First-principles data

Crystal & Space group & System & Method & Remark & Result & measured \\
\hline
tolovkite (IrSbS) & - & (001) surface plane, 9.0 Å thick layer & TASK & - & calculated band gap 0.6 eV & - \\
Ti5Hf4Ni9 & No. 157 & - & OFR2 & - & density of states within about 0.4 eV of the Fermi level 0.847 states/eV per atom; spin polarisation near the Fermi level 16.14 %; largest spin moment on one atom 0.408 μB & - \\
ZnTe & No. 166 & sheet, 2 monolayers & rVV10 & - & calculated band gap 0.6 eV & bulk ZnTe (cubic, F-43m): band gap = 2.25 eV (300 K) \\
Al2AgLiSe4 & No. 82 & - & DFT (PBEsol) & - & bulk modulus 49 GPa & - \\
Ni7Pt2Co2 & No. 12 & - & optPBE-vdW & - & net moment 0.8 μB/atom & - \\
MgTa2O6 & P42/mnm & Te substituting for Mg, 1 in 4 & HSE06 hybrid DFT & doubtful: the moment doesn't fit the electron count, so bands are partly filled on this k-mesh & calculated widest gap near the Fermi level 2.280 eV; calculated gap between filled and empty levels 0.000 eV; net spin moment of the cell 1.25 μB; largest spin moment on one atom 0.671 μB & MgTa2O6 (P42/mnm): optical gap = 4.28 eV (at an unstated temperature, from the absorption edge in transmission, on a single crystal) \\
GeBiTe3 & No. 162 & sheet, 4 monolayers & DFT-LDA & - & electron affinity 4.8 eV & - \\
GaNi2Y & No. 194 & C_i^× defect, 32-atom simulation cell, with respect to the elemental phases & DFT (PBEsol) & - & defect formation energy 0.9 eV & - \\
Pd2Co & No. 139 & (001) surface plane, 22.2 Å thick layer & r2SCAN+rVV10 & doubtful: it includes the strain energy of another functional's geometry & surface energy 1.8 J/m2 & - \\
AlCaSiO4F & No. 15 & - & HSE06 hybrid DFT & - & mean distance from Si to its 4 nearest neighbours 1.636 Å & - \\
Ru3TiP2 & No. 26 & - & DFT-LDA & - & density of states within about 0.4 eV of the Fermi level 0.476 states/eV per atom & - \\
hexagonal GaP & - & As_Ga defect, 1 out of 24 & HSE06 hybrid DFT & - & calculated widest gap near the Fermi level 1.224 eV; calculated gap between filled and empty levels 1.224 eV & GaP (wurtzite, P63mc): band gap = 2.13 eV (nanostructure, 4 K) \\
Co4Zr3Hf3Si6 & No. 38 & Ru_Co defect (site 2 of 2), 1 out of 12 & DFT (PBEsol) & - & substitution energy 0.1 eV & - \\
PtHfTe4 & No. 164 & V_Te^× defect (next to 3 Hf), 24-atom supercell & r2SCAN+rVV10 & - & density of states within about 0.4 eV of the Fermi level 0.330 states/eV per atom & - \\
W4Ti & No. 87 & (110) surface plane, 10.0 Å thick layer & DFT (PBEsol) & - & surface energy 4.1 J/m2 & - \\
Pt2BaAs & No. 122 & - & DFT (PBEsol) & - & energy of formation -0.7 eV/atom & - \\